We ran DFT-r2SCAN on SnPbCSi (Pmm2) (1 + 1 superlattice) and found that its mean density of states in a window of roughly ±0.4 eV centred on E$_F$ is 0.194 states/eV per atom.
When TaAg (P4/nmm) is calculated with DFT-PBEsol, the mean density of states in a window of roughly ±0.4 eV centred on E$_F$ is 0.797 states/eV per atom.
When AgGaSTe (P3m1) is calculated with DFT-PBE, the mean density of states in a window of roughly ±0.4 eV centred on E$_F$ is 0.373 states/eV per atom.
We ran revPBE on BaNi$_2$P$_2$ (I4/mmm) and found that its mean density of states in a window of roughly ±0.4 eV centred on E$_F$ is 0.724 states/eV per atom.
We ran DFT-PBE on La$_2$MnCoGe$_2$ (P-4m2) (remark: doubtful: the average over energy may be far from the value at the Fermi level itself, and can even change the other way) and found that its mean density of states in a window of roughly ±0.4 eV centred on E$_F$ is 0.858 states/eV per atom and its degree of spin polarisation around E$_F$ is -24.46 %.
We ran DFT-PBEsol on cubic Laves phase YNi$_2$ and found that its mean density of states in a window of roughly ±0.4 eV centred on E$_F$ is 0.656 states/eV per atom.
We ran DFT-PBEsol on cadmium germanium nitride (P3m1) and found that its mean density of states in a window of roughly ±0.4 eV centred on E$_F$ is 0.114 states/eV per atom.
When ordered LiTa$_{0.5}$Nb$_{0.5}$NCl (P3m1) (2/2 SL) is calculated with PW91, the mean density of states in a window of roughly ±0.4 eV centred on E$_F$ is 0.406 states/eV per atom.
We ran LAK on Hf$_2$TiSnC$_2$O$_2$ (Pm) (1/1 SL) and found that its mean density of states in a window of roughly ±0.4 eV centred on E$_F$ is 0.152 states/eV per atom.
When Pd2GeSi (Pmn21) is calculated with revPBE, the mean density of states in a window of roughly ±0.4 eV centred on E$_F$ is 0.299 states/eV per atom.
When HfVCN (P4/mmm) is calculated with SCAN (remark: doubtful), the mean density of states in a window of roughly ±0.4 eV centred on E$_F$ is 0.610 states/eV per atom.
We ran revPBE on ThCr2Si2-type BaNi$_2$As$_2$ and found that its mean density of states in a window of roughly ±0.4 eV centred on E$_F$ is 0.763 states/eV per atom.
When HfZrCN (P3m1) (4/4 SL) is calculated with DFT-PBEsol, the mean density of states in a window of roughly ±0.4 eV centred on E$_F$ is 0.253 states/eV per atom.
When aluminum is calculated with PW91, the mean density of states in a window of roughly ±0.4 eV centred on E$_F$ is 0.397 states/eV per atom, the orientationally averaged unscreened plasma frequency is 12.51 eV and the product of resistivity and electron mean free path, averaged over directions is 4.987 10⁻¹⁶ Ω m². When it is measured, the plasma energy is 14.98 eV and the product of resistivity and mean free path is 7.6 10⁻¹⁶ Ω m² (single crystal, by Fuchs' model, residual resistivity against thickness).
We ran DFT-r2SCAN on Ga$_2$AlBN$_2$As$_2$ (Pc) (2/2 SL) and found that its mean density of states in a window of roughly ±0.4 eV centred on E$_F$ is 0.055 states/eV per atom.
When VCoCuAl (P4mm) is calculated with DFT-r2SCAN, the mean density of states in a window of roughly ±0.4 eV centred on E$_F$ is 0.619 states/eV per atom, the degree of spin polarisation around E$_F$ is 18.73 % and the max. atomic spin moment m$_s$ is 0.867 μB.